Calculated properties

At the DFT (PBEsol) level, Pd4AgAu2 [C2/c] shows an electronic DOS in a window of about ±0.4 eV centered on the Fermi energy of 1.067 states/eV per atom.

At the r2SCAN meta-GGA level, ZrFe6P4 [P-6m2] shows an electronic DOS in a window of about ±0.4 eV centered on the Fermi energy of 0.580 states/eV per atom.

According to OFR2, ordered CaNiSi0.75Ge0.25 [R3] ((0001)-plane biaxial strain: +3%) has an electronic DOS in a window of about ±0.4 eV centered on the Fermi energy of 0.400 states/eV per atom.

At the DFT (PBEsol) level, Ti3W2Rh [P4/mmm] shows an electronic DOS in a window of about ±0.4 eV centered on the Fermi energy of 0.954 states/eV per atom.

At the DFT-LDA level, V2TiReS8 [Pmm2] (Pmm2 order with 57% unlike pairs) shows an electronic DOS in a window of about ±0.4 eV centered on the Fermi energy of 0.347 states/eV per atom, a spin polarization near E_F of 11.04 % and a largest local spin magnetic moment μ_spin of 0.696 μB.

At the HISS level, Ti2FeNi9 [P4/mmm] shows an electronic DOS in a window of about ±0.4 eV centered on the Fermi energy of 0.221 states/eV per atom, a spin polarization near E_F of -0.42 % and a largest local spin magnetic moment μ_spin of 3.624 μB.

According to DFT (PBEsol), TaNiPt [C2/m] has an electronic DOS in a window of about ±0.4 eV centered on the Fermi energy of 0.499 states/eV per atom.

At the TASK level, Al [R-3m] shows an electronic DOS in a window of about ±0.4 eV centered on the Fermi energy of 0.173 states/eV per atom.

According to OFR2, CrTi2NbN4 [Cm] (parallel magnetic moments) has an electronic DOS in a window of about ±0.4 eV centered on the Fermi energy of 0.401 states/eV per atom, a spin polarization near E_F of -5.18 % and a largest local spin magnetic moment μ_spin of 2.296 μB.

At the HSE06 hybrid DFT level, VPtGa [Cmcm] ([010] axis strained uniaxially by -3%) shows an electronic DOS in a window of about ±0.4 eV centered on the Fermi energy of 0.289 states/eV per atom, a largest local spin magnetic moment μ_spin of 2.222 μB and a σ (uniaxial, tension positive) of -7.575 GPa.

According to DFT (PBEsol), CdMnSn [P4/nmm] (remark: not the ground state) has an electronic DOS in a window of about ±0.4 eV centered on the Fermi energy of 0.729 states/eV per atom, a highest Gamma-point phonon wavenumber of the calculated cell of 217.0 1/cm and a largest local spin magnetic moment μ_spin of 3.119 μB.

At the DFT-LDA level, Y4Sb3Bi [Fmmm] shows an electronic DOS in a window of about ±0.4 eV centered on the Fermi energy of 0.151 states/eV per atom.

According to vdW-DF-cx, ReSn3S2Se6 [P3m1] (remark: doubtful: the average over energy may be far from the value at the Fermi level itself, and can even change the other way) has an electronic DOS in a window of about ±0.4 eV centered on the Fermi energy of 0.310 states/eV per atom.

At the MS-PBEl level, MoSbO5 [C2/c] (at 4 GPa) shows an electronic DOS in a window of about ±0.4 eV centered on the Fermi energy of 0.151 states/eV per atom.

According to DFT (PBEsol), La2Pt [Pnma] has an electronic DOS in a window of about ±0.4 eV centered on the Fermi energy of 0.987 states/eV per atom.

According to HSE06 hybrid DFT, ordered Mn8Sn0.5Ge0.5 [C2/m] ([010] axis strained uniaxially by +1.2%) (remark: doubtful: the average over energy may be far from the value at the Fermi level itself, and can even change the other way) has an electronic DOS in a window of about ±0.4 eV centered on the Fermi energy of 0.516 states/eV per atom.

At the r2SCAN meta-GGA level, V8CrFe3 [C2/m] (cell parameters taken from V8CrW3) (remark: doubtful: the cells may be in different spin or electronic states, so their differences needn't come from the stated change) shows an electronic DOS in a window of about ±0.4 eV centered on the Fermi energy of 1.059 states/eV per atom, a spin polarization near E_F of 23.20 % and a largest local spin magnetic moment μ_spin of 2.390 μB.

At the MS-PBEl level, V4Fe7RhSi4 [P-43m] shows an electronic DOS in a window of about ±0.4 eV centered on the Fermi energy of 0.647 states/eV per atom, a spin polarization near E_F of 77.31 % and a largest local spin magnetic moment μ_spin of 0.896 μB.

According to DFT-LDA, Mn3Fe2IrSi6 [C2/m] has an electronic DOS in a window of about ±0.4 eV centered on the Fermi energy of 0.616 states/eV per atom.

According to r2SCAN meta-GGA, MnFe6Ge6 [P6/mmm] ([11-20] axis strained uniaxially by -2%) has an electronic DOS in a window of about ±0.4 eV centered on the Fermi energy of 0.445 states/eV per atom, a spin polarization near E_F of -22.81 %, a largest local spin magnetic moment μ_spin of 3.930 μB, an energy relative to the unstrained structure of 4.200 meV per atom and a σ (uniaxial, tension positive) of -4.889 GPa.

According to N12, Sc6AlN7 [I4/mmm] has an electronic DOS in a window of about ±0.4 eV centered on the Fermi energy of 0.035 states/eV per atom.

At the MS-PBEl level, Re3Pt12Ni [P4/mmm] shows an electronic DOS in a window of about ±0.4 eV centered on the Fermi energy of 1.167 states/eV per atom, a spin polarization near E_F of -5.81 % and a largest local spin magnetic moment μ_spin of 0.965 μB.

At the SCAN+rVV10 level, Ir3CuZn4 [Cmcm] shows an electronic DOS in a window of about ±0.4 eV centered on the Fermi energy of 0.435 states/eV per atom.

At the DFT (PBEsol) level, Co2FeSi [P4/mmm] shows an electronic DOS in a window of about ±0.4 eV centered on the Fermi energy of 0.703 states/eV per atom, a spin polarization near E_F of -30.83 %, a largest local spin magnetic moment μ_spin of 2.665 μB and a relative energy E_rel (reference: Fm-3m ordering) of 55.38 meV per atom. Measurements on Co2FeSi (L2_1 full Heusler, Fm-3m) find an ordered moment of 2.6 μB (for Fe, 300 K, XMCD at L2).